DFT results

| compound | symmetry | measured | functional | average volume per atom [Å3/atom] |
|---|---|---|---|---|
| tetragonal MgIr₂O₆ | P4₂/mnm | - | r²SCAN | 11 |
| monoclinic Sr₅Ge₂N₆ | C2/c | - | HSE06 | 17 |
| orthorhombic Sb₂SeS₂ | Pnma | - | r2SCAN+rVV10 | 28 |
| cubic TiV₂O₄ | Fd3̄m | - | r2SCAN+U | 11 |
| rhombohedral Ta₅Ga₂C₃ | R3̄m | - | r²SCAN | 14 |
| orthorhombic SmInS₃ | Pnma | - | r2SCAN+rVV10 | 21 |
| monoclinic Ba₂PbOsO₆ | C2/m | - | r²SCAN | 16 |
| tetragonal Th₂Cu₂Au | P4/mbm | - | r²SCAN | 22 |
| triclinic LiPd₇₂Si₂₃ | P1 | - | r²SCAN | 14 |
| hexagonal LiBeSb | P6₃mc | volume = 16.78 Å³/atom (diffraction) | r2SCAN+rVV10 | 17 |
| hexagonal Ti₂CrB₆ | P6/mmm | - | r²SCAN | 8 |
| trigonal Zr₂CoCuSn₂ | P3m1 | - | r²SCAN | 19 |
| Ag2Ga | P-62m | - | r2SCAN+rVV10 | 16 |
| orthorhombic PdAsSe | Pbcn | PdAsSe (P213): volume = 18.87 Å³/atom (diffraction) | HSE06+D3 | 20 |
| α-Na₂PtO₃ | C2/c | volume = 11.23 Å³/atom (diffraction) | r²SCAN | 11 |
| tetragonal Sc₂RhGa | P4/mmm | - | r2SCAN+rVV10 | 17 |